Calculated properties

At the r²SCAN0 level, NaAgZnCdIn2S6 in Pm shows a theoretical VBM–CBM gap of 2.5 eV.

At the HISS level, K2NiF4-type Sr2TiO4 (100) (3.9 Å film) shows a theoretical VBM–CBM gap of 4.6 eV. Experiment gives bulk Sr2TiO4 (I4/mmm) a band gap of 3.52 eV (powder, 295 K, diffuse reflectance).

At the HSE06 level, RbSr2BiO5 in Immm shows a theoretical VBM–CBM gap of 2.9 eV.

According to HSE06, the (101) surface of Sc3Au2Cu in P4/mmm (6.3 Å film) has a theoretical VBM–CBM gap of 0.0 eV.

At the HSE06+D3(BJ) level, a 2D form of ZrTe2 in R-3m (2 layers) shows a theoretical VBM–CBM gap of 0.0 eV.

According to r²SCAN, Hf5C4N (010) in Immm (9.2 Å film) has a theoretical VBM–CBM gap of 0.0 eV.

At the PBEsol level, Zr5Te4 (101) in I4/m (10.8 Å film) shows a theoretical VBM–CBM gap of 0.0 eV.

At the PBEsol level, Ta2AlO6 (100) in P42/mnm (7.0 Å film) shows a theoretical VBM–CBM gap of 0.0 eV.